Calculated properties

We ran DFT-PBEsol on Rb2MnF5 [P4/mmm, No. 123] and found that its largest single-site spin moment (m_max) is 3.279 μ_B. In the lab, it shows an ordered moment of 3.3 μB (for Mn, neutron powder diffraction).
When the S_N defect in CrMo2CN2 [P-6m2, No. 187] (1 of 8 replaced) is calculated with PBEsol+DMFT, the max. long-lived d moment (PM state) is 2.966 μ_B and the largest instantaneous d-shell magnetic moment is 3.340 μ_B.
When SrCoAsO6 [P312, No. 149] is calculated with DFT-HSE06, the largest single-site spin moment (m_max) is 1.653 μ_B.
When a neutral Au vacancy in YAuO2 [R-3m] (28-atom cell) is calculated with r²SCAN+rVV10, the total spin moment per cell is 1 μ_B and the largest single-site spin moment (m_max) is 0.080 μ_B.
When the Sc_i[0] defect in MgSc2HfO6 [R3, No. 146] (40 atoms per supercell, pure elements as reference) is calculated with PET-OMat-S (machine-learned potential), the ΔE_f is 2.80 eV.
We ran v2-sregTM on Y5AgS4 [C2/m, No. 12] and found that its electronic density of states near the Fermi level (within about 0.4 eV) is 0.487 states/eV per atom.
When the Sb_Si defect in wurtz-kesterite CZSiS (1 of 4 replaced) is calculated with r²SCAN+D3(BJ) (remark: doubtful: it includes the strain energy of another functional's geometry), the substitutional energy is 2.74 eV.
We ran GAM on Zr2Ir2FeNiAl2 [P-4m2, No. 115] and found that its magnetization M is 0.22 μB/atom.
We ran DFT-r2SCAN on the Br_S defect (site 4 of 4) in Ta2WMoS8 [Imm2, No. 44] (1 of 16 replaced) and found that its electronic density of states near the Fermi level (within about 0.4 eV) is 0.384 states/eV per atom.
We ran DFT-PBEsol on LaScPt2Zn [I-4m2, No. 119] and found that its formation enthalpy is -0.95 eV per atom.
We ran r²SCAN+SOC on the (001) facet of rock-salt yttrium monosulphide [Fm-3m, No. 225] (16.4-Å-thick slab) and found that its vacuum work function is 2.23 eV.
We ran r²SCAN+rVV10 on Au2Ni3Sn2 [R-3m, No. 166] and found that its electronic density of states near the Fermi level (within about 0.4 eV) is 0.462 states/eV per atom.